DFT results

MACE-MPA-0 (machine-learned potential) predicts that hexagonal close-packed nickel (-3% biaxial (10-10) strain at constant perpendicular cell length) (remark: without LO-TO splitting) has a highest zone-center phonon frequency of 336 cm-1.

MACE-MPA-0 (machine-learned potential) predicts that VNb2Cr2N5 in Imm2 has a lowest optical phonon at the zone centre (negative if imaginary) of -65.98 cm⁻¹.

LDA predicts that the yttrium gallium nitride Y5Ga3N8 in C222 has a calculated band gap of 0.93 eV.

LDA gives Sb2STe2 in Cm (at a pressure of 4.5 GPa) a volume of 25.3 Å³/atom.

PET-MAD-S 1.6 (machine-learned potential) predicts that GeTa2C2Sn in I-4m2 (remark: doubtful: it relaxed to a cell whose proportions differ from the given one's by over 8%) has an elastic constant C11 of 143.1 GPa, an elastic constant C12 of 111.2 GPa, an elastic constant C13 of 127.4 GPa, an elastic constant C33 of 261.7 GPa and an elastic constant C44 of -84.15 GPa.

rVV10 predicts that ordered WS1.5Se0.5 in R3m (ordered R3m structure with 15% unlike-atom pairs) has a calculated smallest direct gap of 0.915 eV.

r²SCAN predicts that the rubidium lithium silver telluride RbLiAg2Te2 in P-3m1 has a calculated smallest direct gap of 1.113 eV.

r²SCAN predicts that PtF2 in P42/mnm (remark: doubtful: a missing or small moment may come from starting with too little spin, or none) has a density of 9.244 g/cm³, a mean distance to the nearest neighbour of 2.034 Å, a lattice constant a of 4.676 Å, a lattice constant c of 3.829 Å and a mean distance from the Pt site to its 6 nearest neighbours of 2.211 Å.

GGA-PBEsol predicts that ZnInAsS in R3m (remark: without LO-TO splitting) has a highest zone-center phonon frequency of 276 cm-1.

MGGAC gives HfZr3STe7 in P3m1 (at a pressure of 4.5 GPa) a density of states within about 0.4 eV of the Fermi level of 0.248 states/eV per atom.

LDA gives calcium hafnate in R-3 a mean electron effective mass of 0.54 m_e.

As measured, unstrained Ba3SrNb2O9 (P63/mmc) has a volume of 16.33 Å³/atom (diffraction). SevenNet-l3i5 (machine-learned potential) predicts that the barium strontium niobium oxide Ba3SrNb2O9 in P6_3/mmc (biaxially strained by +3% in the (0001) plane) has a volume of 17.9 Å³/atom.